First-principles data

[GGA-PBEsol] CoSe [Fm-3m]: average volume per atom = 14.2 Å³/atom [experiment: CoSe (P63/mmc): volume = 15.12 Å³/atom (diffraction)]
[HSE] W5AlN6 [No. 156]: DOS within ~0.4 eV of EF = 0.445 states/eV per atom